DFT results

Formula & Symmetry & observed & Functional & Remark & Result \\
\hline
bismuth oxyselenide (103)/Bi₂TeO₆(111) & - & - & r2SCAN+rVV10 & - & work of separation W_sep 0.894 J/m²; shortest film–substrate distance 2.21 Å; interfacial dipole 0.0517 eV \\
osmium(0001)/BaO-terminated barium titanate (001) (cubic perovskite structure) interface & - & - & r2SCAN+rVV10 with HSE06 band edges & - & n-type barrier height 2.50 eV \\
scandium arsenide (100)/barium metasilicate (001) & - & - & r2SCAN+rVV10 & - & shortest film–substrate distance 2.16 Å; interfacial dipole 2.71 eV \\
indium antimonide (100)/tellurium(10-10) & - & - & r2SCAN+rVV10 with HSE06 band edges & - & VBO (film − the substrate) 0.347 eV; CBO (film − the substrate) 0.0243 eV \\
scandium niobate (110)/barium stannate (110) & - & - & r2SCAN+rVV10 with HSE06 band edges & - & VBO (film − the substrate) -0.350 eV; CBO (film − the substrate) 2.20 eV \\
copper(100)/calcium tungstate (001) & - & - & r2SCAN+rVV10 & this method failed a lab check: work of separation & work of separation W_sep 0.721 J/m² \\
Rh₂Ir₃ & I4/mmm & - & r²SCAN & - & shear modulus μ 206 GPa; Young's modulus 514 GPa \\
Fd-3m NdMg2(100) on Pnnm OsP2(101) & - & - & r2SCAN+rVV10 & this method failed a lab check: work of separation & work of separation W_sep 3.16 J/m² \\
InGaAs (75% In)/InAlAs (50% In) on In₀.₅Al₀.₅As(001) & - & - & HSE06 + SOC & - & CBO (second layer − the first layer) 0.645 eV; VBO (first layer − the second layer) 0.349 eV; theoretical Eg(first layer) 0.450 eV; theoretical Eg(second layer) 1.44 eV \\
magnesium(0001)/Hf-terminated strontium hafnate (010) (orthorhombic perovskite structure) interface & - & - & r2SCAN+rVV10 with HSE06 band edges & - & n-type barrier height 1.48 eV \\
HoMg(100)/CaGeN₂(001) & - & - & r2SCAN+rVV10 & - & shortest film–substrate distance 2.19 Å; interfacial dipole 0.487 eV \\
nickel(111)/N-terminated tantalum nitride (0001) (tungsten carbide structure) interface & - & - & r2SCAN+rVV10 & - & work of separation W_sep 3.72 J/m²; min(W_sep, 2γ_metal) 3.72 J/m²; contact angle θ 59.7 deg; interlayer distance at the interface 1.58 Å \\
arsenic telluride (100)/tantalum(V) nitride (001) & - & - & r2SCAN+rVV10 with HSE06 band edges & - & VBO (film − the substrate) 0.385 eV; CBO (film − the substrate) -1.19 eV \\
gallium selenide/hafnium nitride bromide van der Waals heterostructure & - & - & r2SCAN+rVV10 & - & interface binding energy 12.9 meV/Å^2; van der Waals gap 3.63 Å; interfacial dipole 0.0437 eV \\
(011)-oriented HfFe₂Si₂ surface & Pbcm & - & r²SCAN & - & E_vac − EF 4.33 eV \\
P4/nmm WO3(001) on R-3m SrCN2(01-12) & - & - & r2SCAN+rVV10 & - & work of separation W_sep 0.460 J/m²; shortest film–substrate distance 2.44 Å; interfacial dipole 1.55 eV \\
Pmn21 Cu2CdSiS4(010) on Fm-3m NaI(100) & - & - & r2SCAN+rVV10 & - & work of separation W_sep 0.229 J/m²; shortest film–substrate distance 2.77 Å; interfacial dipole 0.380 eV \\
titanium monosilicide (001) contact to strontium zinc oxide (100) & - & - & r2SCAN+rVV10 with HSE06 band edges & this method failed a lab check: a barrier's change between two metals on one substrate & n-type barrier height 0.929 eV; p-type barrier height 2.93 eV \\
nickel monoaluminide (110)/chromium monoboride (010) & - & - & r2SCAN+rVV10 & - & work of separation W_sep 4.09 J/m²; shortest film–substrate distance 2.04 Å; work function difference (film minus the substrate) -0.162 eV \\
ruthenium aluminide (110)/yttrium fluoride (010) (β-YF3 structure) interface & - & - & r2SCAN+rVV10 & - & interlayer distance at the interface 2.04 Å \\
Im-3m Nb(110) on F-43m BAs(110) & - & - & r2SCAN+rVV10 with HSE06 band edges & this method failed a lab check: a barrier's change between two metals on one substrate & n-type barrier height 1.04 eV; p-type barrier height 0.719 eV \\
Na₂PtO₂(011)/calcium fluoride (110), fit 2 & - & - & r2SCAN+rVV10 & - & work of separation W_sep 1.16 J/m²; shortest film–substrate distance 2.23 Å; interfacial dipole -0.831 eV \\
hafnium diboride (0001)/Bi₂TeO₅(100) & - & - & r2SCAN+rVV10 & - & shortest film–substrate distance 2.04 Å; interfacial dipole 0.0616 eV \\
magnesium metagermanate (010)/zinc selenide (110) & - & - & r2SCAN+rVV10 & - & work of separation W_sep 0.501 J/m²; shortest film–substrate distance 2.06 Å; interfacial dipole -0.535 eV \\
P42/mnm MgF2(101) on P63/mmc BaNiO3(10-10) & - & - & r2SCAN+rVV10 & - & work of separation W_sep 0.633 J/m²; shortest film–substrate distance 2.20 Å; interfacial dipole 1.87 eV \\
Nb₃Te₄ & P6₃/m & bulk modulus = 70 GPa (synchrotron powder X-ray diffraction in a diamond anvil cell) & r²SCAN & - & bulk elastic modulus 62 GPa \\
scandium monosulfide (100)/barium metasilicate (001) & - & - & r2SCAN+rVV10 & this method failed a lab check: work of separation & work of separation W_sep 0.621 J/m² \\
lithium(110)/ThCu₂P₂(0001) & - & - & r2SCAN+rVV10 & - & shortest film–substrate distance 2.42 Å; interfacial dipole -1.18 eV \\
Zr₂Ni(211) contact to potassium azide (100) & - & - & r2SCAN+rVV10 with HSE06 band edges & this method failed a lab check: a barrier's change between two metals on one substrate & n-type barrier height 1.43 eV; p-type barrier height 4.09 eV \\
Fm-3m TbTe(100) on Fd-3m YNi2(111) & - & - & r2SCAN+rVV10 & - & work of separation W_sep 1.75 J/m²; shortest film–substrate distance 2.52 Å; work function difference (film minus the substrate) -0.191 eV \\
monolayer PtSe2 on Ta(110) & - & - & r2SCAN+rVV10 & the sheet didn't stay whole & unrelaxed W_sep 5.42 J/m²; equilibrium interlayer distance deq 1.93 Å; work function Φ of the contact 4.92 eV; change in vacuum level upon adsorption of the 2D material 0.430 eV \\
magnesium germanium nitride (100)/RbLaO₂(0001) & - & - & r2SCAN+rVV10 with HSE06 band edges & - & VBO (film − the substrate) -1.78 eV; CBO (film − the substrate) -2.36 eV \\